* cubic barium aluminum niobate in Fm-3m, ε_[111] = +2%, uniaxial: MACE-MPA-0 (machine-learned potential) mean atomic volume 13.2 Å³/atom
* trigonal BaSi2 in P-3m1, at 0.5 GPa: HSE06 hybrid DFT mean atomic volume 25.0 Å³/atom [measured: BaSi2 (P-3m1) at ambient pressure: volume = 25.20 Å³/atom (diffraction)]
* pyrite-type PtBi2 in Pa-3: r2SCAN meta-GGA mean atomic volume 25.8 Å³/atom [measured: volume = 25.09 Å³/atom (diffraction)]
* In4Te3 in R-3m: HSE06 hybrid DFT mean atomic volume 30.5 Å³/atom [measured: In4Te3 (Pnnm): volume = 31.62 Å³/atom (diffraction)]
* hexagonal PdAg in P-6m2: HSE06 hybrid DFT mean atomic volume 16.2 Å³/atom
* cubic manganese aluminum in Pm-3m, (110)-plane biaxial strain: -1.6%: optPBE-vdW mean atomic volume 12.6 Å³/atom
* Ga2Al2AsP3 in P3m1: PET-OMat-S (machine-learned potential) mean atomic volume 21.6 Å³/atom
* rhombohedral In₃Ga₂P₂Sb₃ in R3m, ε_[0001] = +0.5%, uniaxial: r2SCAN+D4 mean atomic volume 28.7 Å³/atom
* orthorhombic silver oxide in Cmcm: HSE06 hybrid DFT mean atomic volume 16.4 Å³/atom [measured: Ag2O (Pn-3m): volume = 17.50 Å³/atom (diffraction)]
* monoclinic Nb₄VCrC₂N₄ in Cm: r2SCAN meta-GGA mean atomic volume 10.2 Å³/atom
* triclinic InBiTa₂O₈ in P-1: r2SCAN meta-GGA mean atomic volume 12.8 Å³/atom
* Nb2VMn3 in P4/mmm, +2% biaxial strain in the (110) plane: MACE-MPA-0 (machine-learned potential) mean atomic volume 13.9 Å³/atom
* monoclinic strontium metavanadate in C2/m, pressure: 6 GPa: DFT (PBEsol) mean atomic volume 12.1 Å³/atom [measured: SrV2O6 (Pnma) at ambient pressure: volume = 12.49 Å³/atom (diffraction)]
* tetragonal VAu in P4/nmm: r2SCAN meta-GGA (remark: doubtful) mean atomic volume 15.5 Å³/atom
* Nb5Cu in Cmmm: r2SCAN+rVV10 mean atomic volume 16.9 Å³/atom
* B2 NiMn in Pm-3m: r2SCAN meta-GGA mean atomic volume 12.5 Å³/atom [measured: volume = 13.23 Å³/atom (diffraction)]
* cubic ScCu₄Cd in F-43m: r2SCAN+SOC mean atomic volume 14.2 Å³/atom
* orthorhombic Ga₃BP₄ in Pmm2: GFN1-xTB (tight binding) mean atomic volume 19.7 Å³/atom
* cubic potassium tantalate: rev-vdW-DF2 mean atomic volume 12.7 Å³/atom [measured: volume = 12.69 Å³/atom (298 K, diffraction)]
* tetragonal Ca₂GeSiN₄ in I-4: r2SCAN meta-GGA mean atomic volume 12.6 Å³/atom
* monoclinic In₂Ga₂N₃Sb in Pm: DFT (PBEsol) mean atomic volume 16.9 Å³/atom
* tetragonal TiNbMoGa in P4mm: PET-OMat-S (machine-learned potential) mean atomic volume 16.4 Å³/atom
* CsLiOsO4 in I-4: MACE-MPA-0 (machine-learned potential) mean atomic volume 21.4 Å³/atom
* orthorhombic In₄AlN₃Sb₂ in Imm2: r2SCAN meta-GGA mean atomic volume 21.0 Å³/atom